Calculated properties

Compound, Space group, System, Functional, Remark, Result, experiment
CeSi, No. 62, -, "PET-OMATPES (a learned potential that was trained on r²SCAN), at its own relaxed structure and not DFT's", -, formation energy -0.75 eV per atom, -
AlBr3, P21/c, -, PBE0, it relaxed far from the starting structure, theoretical least direct gap 6.37 eV, -
YNiSi3, No. 65, -, vdW-DF-cx, -, formation energy -0.76 eV per atom, -
Rb3Ta2AsS11, No. 9, using the r2SCAN-rVV10 relaxed structure, DD-r²SCANH with spin-orbit coupling, -, theoretical least direct gap 3.42 eV, "optical gap = 2.21 eV (powder, electronic absorption spectroscopy)"
Cr5B3, I4/mcm, -, BLYP, -, spin moment of Cr 0.00 μB, -
orthorhombic SiP, Cmc21, -, r²SCAN+rVV10, -, theoretical least direct gap 1.56 eV, band gap = 1.71 eV
zircon GdVO4, -, -, rev-vdW-DF2, -, lattice constant a 7.226 Å; lattice constant c 6.353 Å, "a = 7.21, c = 6.346 Å (298 K, powder XRD)"
HfAg, P4/nmm, -, vdW-DF2, -, lattice constant a 3.503 Å; lattice constant c 6.899 Å, -
AuCl3, No. 14, -, vdW-DF2, -, lattice constant a 6.602 Å; lattice constant b 11.376 Å; lattice constant c 6.819 Å; cell angle β 116.12 degrees, "a = 6.57, b = 11.04, c = 6.44 Å (X-ray cell quoted from Acta Cryst. 11, on the paper's own axes)"
spinel MnCr2S4, -, -, DFT-r2SCAN, -, longitudinal speed of sound 6.10 km/s; transverse speed of sound 3.16 km/s; Debye temperature 398 K, -
YbB6, Pm-3m, -, PBE0, -, lattice constant a 4.133 Å, a = 4.144 Å (CaB6 type)
LiIn, Fd-3m, -, DFT-PBEsol, -, volume 19.5 Å³ per atom, volume = 19.53 Å³/atom (diffraction)
ReSi, No. 198, -, DFT-HSE06, -, lattice constant a 4.754 Å, a = 4.775 Å (powder)
defect chalcopyrite CdGa2S4, I-4, on the r2SCAN structure, evGW0, -, theoretical least direct gap 3.88 eV, "smallest direct gap = 3.25 eV (thiogallate, 300 K, forbidden transition, optical)"
RbBiGeS4, No. 14, -, r²SCAN+D4, -, formation energy -0.76 eV per atom, -
SrBi2O6, P-31m, on the r2SCAN structure, r²SCAN0, -, theoretical band gap 3.75 eV, optical gap = 2.0 eV (diffuse reflectance)
PtPb, No. 194, -, DFT-PBE, -, lattice constant a 4.389 Å; lattice constant c 5.554 Å, "a = 4.258, c = 5.467 Å (anti-NiAs type, 298 K)"
L10 MnPt, -, -, PBE+D3, -, spin moment of Mn 3.60 μB, "ordered moment = 4.3 μB (powder, for Mn, 295 K, neutron diffraction)"
EuSe2, No. 140, -, DFT-PBEsol, -, formation energy -1.41 eV per atom, -
Mg7Si4O14(OH)2, No. 5, -, "PET-OMAD, Reuss's bound at 300 K, on a structure that the potential relaxed and DFT didn't", -, bulk modulus 129 GPa, "Mg1.75SiH0.5O4 (alloy, hydrous wadsleyite, Imma): bulk modulus = 153 GPa (single crystal, 298 K, K0' fixed at 4, X-ray diffraction)"
Na2MoO4, Fd-3m, -, r²SCAN+D4, -, formation energy -2.26 eV per atom, formation enthalpy = -1468.1 kJ/mol (298 K)
beta-GaS, No. 194, -, HSEsol, -, elastic constant C33 10.1 GPa; elastic constant C44 3.7 GPa; elastic constant C66 45.2 GPa, "C33 = 36 GPa, C44 = 12 GPa (single crystal), C66 = 44.3 GPa (Brillouin scattering by Polian et al.)"
orthorhombic InVO4, -, -, vdW-DF-cx, -, lattice constant a 5.768 Å; lattice constant b 8.497 Å; lattice constant c 6.630 Å, "a = 5.733, b = 8.501, c = 6.559 Å (powder XRD, on the paper's own axes)"
pyrite-type RuO2, -, -, DFT-r2SCAN, -, spin moment of Ru 0.59 μB, -
natrotantite (Na2Ta4O11), -, -, BEEF-vdW, -, volume 12.4 Å³ per atom, "volume = 11.92 Å³/atom (293 K, diffraction)"
Rb(H2SeO3)(HSeO3), No. 19, -, vdW-DF-cx, -, volume 13.7 Å³ per atom, volume = 13.84 Å³/atom (diffraction)
half-Heusler ZrCoSb, F-43m, -, rVV10, -, bulk modulus 130 GPa, bulk modulus = 135 GPa
defect chalcopyrite CdIn2Te4, -, -, BEEF-vdW, -, lattice constant a 6.452 Å; lattice constant c 12.792 Å, "a = 6.205, c = 12.401 Å (X-ray diffraction)"
NbIr, No. 123, -, MS2, -, formation energy -0.54 eV per atom, -
zinc-blende CuCl, No. 216, -, DFT-HSE06, -, volume 20.2 Å³ per atom, volume = 19.90 Å³/atom (diffraction)
NaBO2, No. 167, geometry optimized with r2SCAN, RPA, -, formation energy -2.50 eV per atom, formation enthalpy = -977 kJ/mol (298 K)
SrCd2Sb2, No. 164, -, rev-vdW-DF2, -, volume 30.5 Å³ per atom, volume = 30.04 Å³/atom (diffraction)